Simulation summary

Q: What does GW (G₀W₀@PBEsol) give for Sn4Se3SC4N4F4 (Pm) ((001) in-plane biaxial strain of +1.5%, no out-of-plane cell relaxation)?
A: The calculated band gap is 3.89 eV.

Task: estimate the r2SCAN result for MoSrPO2 (P4/mmm) (at 12 GPa).
Answer: volume 14.6 Å³ per atom

Task: estimate the HSE06 result for Ga3AlAs3Sb (R3m) (-2.4% biaxial strain in the (0001) plane).
Answer: strain normal to the (0001) plane 1.208 %

Q: What does EAM (force field) give for NiPd5Fe6 (Immm)?
A: The volume is 13.1 Å³ per atom.

Task: estimate the r2SCAN result for tetragonal YSi2 (biaxially strained by +3.6% in the (001) plane).
Answer: density of states within about 0.2 eV of the Fermi level 0.435 states/eV per atom and mean in-plane stress, positive in tension 0.282 GPa

Task: estimate the MACE-MPA-0 (machine-learned potential) result for NaLaZr2O6 (C2/c).
Answer: bulk modulus 61 GPa

Q: What does r2SCAN give for VNiAs (Pnma)?
A: The formation energy is -0.45 eV per atom.

Task: estimate the PET-OMat-S (machine-learned potential) result for Ni2Pt5Si2Ge2 (P3m1).
Answer: elastic constant C44 6.66 GPa and Poisson's ratio (Hill average) 0.442

Q: What does MACE-MPA-0 (machine-learned potential) give for SrSO (Imm2) (remark: doubtful: it relaxed to a cell whose proportions differ from the given one's by over 8%)?
A: The formation energy is -1.83 eV per atom.

Task: estimate the r2SCANh result for alpha-SnSe.
Answer: calculated band gap 1.27 eV
In experiments on SnSe (Pnma), the band gap is 0.91 eV (300 K, optical absorption edge).

Task: estimate the SevenNet-0 (machine-learned potential) result for IrCr3 (Pm-3m).
Answer: volume 12.8 Å³ per atom
Experiment gives IrCr3 (Pm-3n) a volume of 12.85 Å³/atom (diffraction).

Q: What does rVV10 give for CS2 (P4_2/mnm) (remark: without LO-TO splitting)?
A: The highest zone-center phonon is 1478 cm⁻¹.
In the lab, CS2 (Cmce) shows a highest zone-centre phonon of 1530 cm⁻¹ (ATR infrared).

Task: estimate the PBEsol+D3(BJ) result for ZnHgMg2Te4 (R3m).
Answer: calculated band gap 0.62 eV

Task: estimate the r2SCAN result for Ir6WTa (P-6m2) (biaxially strained by -2% in the (0001) plane).
Answer: strain normal to the (0001) plane 1.291 %

Task: estimate the PET-OMAD-S (machine-learned potential) result for ZnGeAs2 (Fdd2).
Answer: volume 22.4 Å³ per atom
Experimentally, ZnGeAs2 (I-42d) has a volume of 22.40 Å³/atom (diffraction).

Q: What does r2SCAN give for Sn4P5N3 (R3)?
A: The density of states within about 0.4 eV of the Fermi level is 0.191 states/eV per atom.